GGA-PBEsol predicts that CdZn3Te4 (space group Amm2) has an atomic volume of 29.4 A^3/atom. HSE06 hybrid DFT gives MoWRh4Cu2 (space group Cmmm) a computed band-gap energy of 0.00 eV. GGA-PBEsol gives copper(II) hexafluorotitanate (space group Fm-3m) a C44 of 20.47 GPa, a highest spin magnetic moment among all atomic sites of 0.781 μ_B, a ν_VRH of 0.398, a polycrystalline longitudinal elastic wave velocity v_l of 6.111 km/s, a transverse elastic wave velocity in the polycrystal of 2.516 km/s and a Debye temperature derived from elastic moduli of 348.9 K. GGA-PBEsol gives SrCu2Te2 (space group I4/mmm) a frequency of the lowest Γ-point optical mode (negative values denote imaginary frequencies) of 35.08 cm^-1. Experiment gives unstrained InVO4 (Cmcm) a highest zone-centre phonon of 918 cm⁻¹ (Raman). GGA-PBEsol predicts that indium vanadate (space group I4_1/a) (same cell size and shape as ScVO4) (remark: doubtful: two programs disagree under PBEsol; without LO-TO splitting) has a highest optical phonon frequency at Γ of 845 cm^-1. EV93 gives Sc2CrMn2Fe (space group C2/m) (remark: doubtful) a net magnetization of 0.50 Bohr magnetons per atom. GGA-PBEsol gives HfZrSnC (space group P-6m2) an atomic volume of 17.3 A^3/atom. HISS+SOC gives Cd2Hg2SSe3 (space group P3m1) a computed smallest valence-to-conduction band gap at the same k-point of 0.826 eV and a directional harmonic mean hole mass ⟨1/m_h*⟩⁻¹ of 0.203 mₑ. HSE06 hybrid DFT predicts that ScIn5N6 (space group P3m1) has a CBM effective mass of 0.14 mₑ. r2SCAN meta-GGA gives LiTlGeF6 (space group P312) a directional harmonic mean hole mass ⟨1/m_h*⟩⁻¹ of 1.286 mₑ. GGA-PBEsol predicts that MgBi2HfO6 (space group R3) (remark: without LO-TO splitting) has a highest optical phonon frequency at Γ of 675 cm^-1. HSE06 hybrid DFT predicts that Mn2IrIn (space group F-43m) (remark: not the ground state) has a C44 of 101.7 GPa, a highest spin magnetic moment among all atomic sites of 4.311 μ_B and a ν_VRH of 0.369. GGA-PBEsol predicts that LiCdSeI (space group R3m) (same cell size and shape as LiHgSeI) has a computed smallest valence-to-conduction band gap at the same k-point of 1.272 eV. HSE12 predicts that Ag2In2SeS3 (space group C2) ((001) plane strained biaxially by +1%) has a frequency of the lowest Γ-point optical mode (negative values denote imaginary frequencies) of 37.55 cm^-1. EAM (force field) gives Ti2W3 (space group R-3m) ((0001) plane strained biaxially by +1%) (remark: without LO-TO splitting) a highest optical phonon frequency at Γ of 284 cm^-1. PBE0 predicts that ScAlN2 (space group R-3m) (P = 7.5 GPa) has an atomic volume of 9.5 A^3/atom.